First-principles data

compound; space group; experiment; theory; calculated band-gap energy [eV]
hexagonal ZnKSb; P6₃/mmc, #194; -; HSE06 hybrid DFT; 1.33
rhombohedral Al₂Sr₃O₆; R3̄, #148; Al2Sr3O6 (Pa-3): band gap = 6.3 eV; PBE0; 5.66
tetragonal NbTaO₄; I4₁/a, #88; -; DD-r2SCANH with spin-orbit coupling; 1.27
orthorhombic SnMnCaO₄; Imma, #74; -; r2SCAN+U; 1.74
tetragonal BeGeAs₂; I4̄2d, #122; -; DD-RSH-CAM with spin-orbit coupling; 1.17
triclinic Al₁₄Sr₁₂O₃₃; P1, #1; -; HSE06 hybrid DFT; 4.08
tetragonal SnZn₂GeP₄; I4̄, #82; -; HSE06 hybrid DFT; 1.91
AgInTeS; I212121; -; an optimally tuned hybrid with spin-orbit coupling; 1.29
orthorhombic ZrCuKSe₃; Cmcm, #63; band gap = 0.9 eV (powder, diffuse reflectance); r2SCAN meta-GGA; 0.51
cubic V₂NbO₇; Pa3̄, #205; -; r2SCAN meta-GGA; 0.00
3C-GaP; -; band gap = 2.34 eV (zinc blende, 10 K); G0W0 with spin-orbit coupling; 2.39
brannerite-type Ti₂ThO₆; -; -; HSE06 hybrid DFT; 4.68
tetragonal BeHgS₂; I4̄2d, #122; -; HSEsol; 2.53
tetragonal Al₃Fe; P4₂/mnm, #136; -; HSE06 hybrid DFT; 0.65
tetragonal Y₄Se₇; P4̄2m, #111; -; HSE06 hybrid DFT; 0.00
Ca5(AsO4)3F; P63/m; -; HSE06 hybrid DFT; 6.22